Na4Li2CdCl8 (space group I4/mmm, tetragonal) / GGA-PBE / electron effective mass 0.51 electron masses
Sc4Se3Te3, neutral Te-on-Se antisite (6-fold site) in a sheet, 20-atom cell / GGA-PBE / height between the outermost atoms 7.064 Å / mean outward shift of the defect site's first shell of neighbours 0.094 Å / largest shift of a host atom 0.135 Å
Mg2ZnO3 (space group P-3m1, trigonal), copper-for-zinc substitution, 1 in 6 / vdW-DF-C09 (remark: doubtful: it includes the strain energy of another functional's geometry) / substitution energy 2.43 eV
ordered Hg0.5Zn0.5S (space group P3m1, trigonal) / HSE06@PBE / theoretical smallest direct gap 1.448 eV
ordered KCd0.5Zn0.5Bi(11-20) surface (space group P-6m2, hexagonal), 7.2 Å film / HSE / electron affinity 3.29 eV
TaNb3N4 (space group Imm2), neutral Nb vacancy (site 1 of 2), 32-atom cell, from the pure elements / r²SCAN / formation energy 2.41 eV
ordered Pb4C3Sn0.5Ge0.5 (space group F-43m, cubic) / r²SCAN / theoretical band gap 0.00 eV
Ba2ZrNbO6 (space group Fm-3m, cubic), neutral zirconium on the barium site, 30-atom cell, from the pure elements / MACE-MPA-0 (machine-learned potential) / formation energy 3.18 eV
Si2GeC (space group P-4m2, tetragonal) / PET-OMat-S (machine-learned potential) / bulk modulus 114 GPa
hexagonal iron(II) telluride(11-20) surface, 8.0 Å film / GGA-PBEsol / density of states within about 0.4 eV of the Fermi level 1.159 states/eV per atom / spin polarisation near the Fermi level -39.02 % / largest spin moment on one atom 1.653 μB
Mg (space group Im-3m) / MEAM (force field) / volume 22.8 Å³ per atom; vs observed: Mg (P63/mmc): volume = 23.24 Å³/atom (diffraction)
ordered Sn0.125Si0.375Ge0.5 (space group R3m, rhombohedral) / revPBE (remark: doubtful) / density of states within about 0.4 eV of the Fermi level 0.068 states/eV per atom